Simulation summary

- PbMgSSe (R3m): PBE calculated bandgap 1.80 eV
- Ga2AlP2As (No. 156), uniaxially strained by -1% along [1-100]: PBEsol calculated bandgap 1.26 eV
- NbO2 (I41/amd), -3% biaxial strain in the (001) plane: r2SCAN calculated bandgap 0.00 eV [experimental value: unstrained NbO2 (I41/a): band gap 0.88 eV]
- TiVGa5 (No. 26), (010) biaxial strain, ε = -1%: TPSS calculated bandgap 0.00 eV
- Cd2V2O7 (cadmium pyrovanadate) (No. 227): PBEsol calculated bandgap 1.45 eV
- CsCu2Cl3 (No. 63): HSEsol calculated bandgap 3.58 eV [experimental value: CsCu2Cl3 (Cmcm): optical gap 4.33 eV (film, 90 K, optical absorption)]
- ordered MgS0.5Se0.5 (No. 156), uniaxially strained by +2% along [0001]: GW (G0W0@PBE) calculated bandgap 4.30 eV
- GaAl4PAs4 (R3m), +2% biaxial strain in the (0001) plane, other dimensions held: BLYP calculated bandgap 1.06 eV